Simulation summary

DFT (r2SCAN) run on LiBaAs [P-6m2, #187] finished: ε∞ (r2SCAN) = 8.09
DFT (r2SCAN) run on GdCo2B6 [Immm, #71] finished: calculated density = 7.10 g cm⁻³, formation energy with respect to competing phases = 43 meV per atom, cohesive energy (E_coh) = 6.07 eV/atom, D(EF) = 0.28 per eV per atom
r2SCAN+rVV10 run on NaSO2 [P2/c, #13] finished: V/N = 14 Å³ per atom; vs expt.: volume 15.05 Å³/atom (diffraction)
hybrid DFT (HSE06) run on Ca2TiF6 [Immm] finished: theoretical band gap = 3.3 eV
r2SCAN+U run on Rb2HgMnF6 [Fm-3m, #225] finished: V/N = 17 Å³ per atom
DFT (r2SCAN) run on Rb3NiO2 [P3121, #152] finished: net magnetic moment μ = 0.0 μB/atom
DFT (r2SCAN) run on V2FeB2 [P4/mbm, #127] finished: calculated density = 6.35 g cm⁻³, cohesive energy (E_coh) = 5.96 eV/atom, D(EF) = 0.40 per eV per atom
DFT (r2SCAN) run on Cr2SiB2 [P63/mmc, #194] finished: heat of formation = -0.1 eV/atom
r2SCANh run on lithium niobate-type magnesium titanium trioxide finished: theoretical band gap = 4.8 eV; vs expt.: MgTiO3 (geikielite, R-3): band gap 3.7 eV
DFT (r2SCAN) run on CsNiO2 [I-42d] finished: net magnetic moment μ = 0.0 μB/atom
r2SCAN+rVV10 run on silver tetrabromoaluminate [P-42c, #112] finished: net magnetic moment μ = 0.0 μB/atom
DFT (PBE) run on TiPt [Cmcm, #63] finished: calculated density = 12.54 g cm⁻³, cohesive energy (E_coh) = 6.32 eV/atom, D(EF) = 0.86 per eV per atom